Calculated properties

| crystal | space group | system | theory | remark | result | experimental value |
|---|---|---|---|---|---|---|
| BaFeO5Sr3 | Pmmm, #47 | - | r²SCAN+rVV10 | - | calculated minimum direct energy gap 0.85 eV | - |
| Al6MoV | P4/mmm, #123 | no spin | r2SCAN meta-GGA | - | mean atomic volume 14.7 Å3/atom | - |
| CdH6RuY | R3m, #160 | - | r2SCAN meta-GGA | - | calculated band-gap energy 0.00 eV | - |
| Ga3Ge2Ni5 | Cmcm, #63 | - | r2SCAN meta-GGA | - | density ρ 8.42 g cm⁻³; signed distance to the hull of all other phases (positive above) 3 meV atom⁻¹; E_coh 4.30 eV atom⁻¹; density of states at the Fermi energy 0.36 per eV per atom | - |
| BaNbS2 | P2/c, #13 | - | r2SCAN meta-GGA | - | net magnetization 0.00 μ_B/atom | - |
| AsCuFeO5 | C2/c, #15 | - | r²SCAN+rVV10 | - | density ρ 4.88 g cm⁻³; signed distance to the hull of all other phases (positive above) 51 meV atom⁻¹; E_coh 4.59 eV atom⁻¹ | - |
| H2Sc | Cmce, #64 | - | DFT (PBE) | - | heat of formation -0.51 eV atom⁻¹ | H2Sc (Fm-3m): formation enthalpy = -201 kJ/mol, or -0.693 eV per atom |
| Al2MgO4 spinel | Fd-3m, #227 | - | HSE06 hybrid DFT | - | mean atomic volume 9.4 Å3/atom | volume = 9.42 Å³/atom (diffraction) |
| Hg2InGa3Te8 | C2 | - | r²SCAN+rVV10 | - | density ρ 6.36 g cm⁻³; signed distance to the hull of all other phases (positive above) 2 meV atom⁻¹; E_coh 2.73 eV atom⁻¹ | - |
| Hf2O6RbSc | P-3m1, #164 | - | G0W0@r²SCAN (with r²SCAN's spin-orbit coupling added) | - | calculated smallest direct gap from G0W0 with spin-orbit coupling 6.15 eV; calculated ΔEg (direct minus fundamental, SOC-corrected G0W0) 0.38 eV | - |
| Ge2Rh3V | Pmc2_1, #26 | - | r2SCAN meta-GGA | - | rigidity modulus 68 GPa; modulus of elasticity 181 GPa | - |
| Cu2O4Sm | C2/c, #15 | - | DFT (PBE) | 4f moments left out | net magnetization 0.00 μ_B/atom | - |
| HO2Rh | Pmn2_1, #31 | - | HSE06 hybrid DFT | - | calculated minimum direct energy gap 3.22 eV | - |
| O3Tl2 | P2_1, #4 | - | HSE06 hybrid DFT | - | calculated minimum direct energy gap 0.35 eV | O3Tl2 (Ia-3): band gap = 1.4 eV (degenerate n-type) |
| MnSb2Sr | Pnma, #62 | - | r²SCAN+rVV10 | - | max. atomic moment 4.13 Bohr magnetons; μ_0M_s 0.00 T; abs(P(EF)) 0.0 %; energy of the lowest non-ferromagnetic order relative to the ferromagnetic state -333 meV per magnetic atom | ordered moment = 3.8 μB (orthorhombic Pnma, for Mn, neutron diffraction) |
| Ba4CaS5 | R-3m, #166 | - | G0W0@r²SCAN, before the exciton | - | calculated G0W0 band gap without excitonic effects 3.78 eV | - |
| CSTa | P-3m1, #164 | - | r²SCAN+rVV10 | - | density ρ 8.17 g cm⁻³; signed distance to the hull of all other phases (positive above) 485 meV atom⁻¹; E_coh 6.79 eV atom⁻¹; density of states at the Fermi energy 0.17 per eV per atom | - |
| Ba6Mn2O18PdTe3 | P-3m1, #164 | - | r²SCAN+U | - | mean atomic volume 14.0 Å3/atom | - |
| BRh2Y2 | C2/c, #15 | no spin | r2SCAN meta-GGA | - | calculated band-gap energy 0.00 eV | - |
| F8HfNa2Pb | I-4, #82 | - | r2SCAN meta-GGA | - | mean atomic volume 14.2 Å3/atom | - |
| LiMnO2 | Pmmn, #59 | - | r²SCAN+U | - | mean atomic volume 9.2 Å3/atom | volume = 9.23 Å³/atom (diffraction) |
| PbHgO2 | R-3m | - | r²SCAN+rVV10 | - | density ρ 9.00 g cm⁻³; signed distance to the hull of all other phases (positive above) 90 meV atom⁻¹; E_coh 3.12 eV atom⁻¹ | - |
| Eu2H7Re | Fmm2, #42 | - | r2SCAN meta-GGA | - | heat of formation -0.52 eV atom⁻¹ | - |
| Mn4AsCl5 | P2/m | element: Mn | r²SCAN+U+V | - | mean Hubbard parameter U from r2SCAN linear-response calculations 4.49 eV; average metal–ligand intersite Hubbard V from linear response (r2SCAN) 0.04 eV | - |
| I6PtRa | R-3, #148 | - | DD-r²SCANH with spin-orbit coupling | - | difference between the lowest direct and fundamental band gaps (E_dir − Eg) in DD-r2SCANH 0.00 eV | - |
| CsTlSn2Po6 | P1 | - | r2SCAN meta-GGA | - | mean atomic volume 44.0 Å3/atom | - |
| CuHfPt | Cmcm, #63 | temperature: 1600 | PET-MAD | - | mean CLTE, 300 K to 1600 K (MD, universal potential) 10.3 10⁻⁶/K; axial CTE anisotropy α_max − α_min (300–1600 K, universal MLIP MD) 21.2 10⁻⁶/K | - |
| CaLiO4V | Cmcm, #63 | - | r²SCAN+U | - | calculated band-gap energy 4.01 eV | - |
| Os3V | Pm-3m, #221 | - | DFT (PBE) | - | net magnetization 0.00 μ_B/atom | - |
| CrCs4P4Si | P-1, #2 | - | r²SCAN+rVV10 | - | max. atomic moment 1.94 Bohr magnetons; μ_0M_s 0.00 T; energy of the lowest non-ferromagnetic order relative to the ferromagnetic state -22 meV per magnetic atom | - |
| As4Mn4Ni5 | P-43m, #215 | - | r2SCAN meta-GGA | - | net magnetization 1.25 μ_B/atom | - |
| AsK | P2_12_12_1, #19 | - | DFT (PBE) | - | heat of formation -0.46 eV atom⁻¹ | formation enthalpy = -102.9 kJ/mol (298 K) |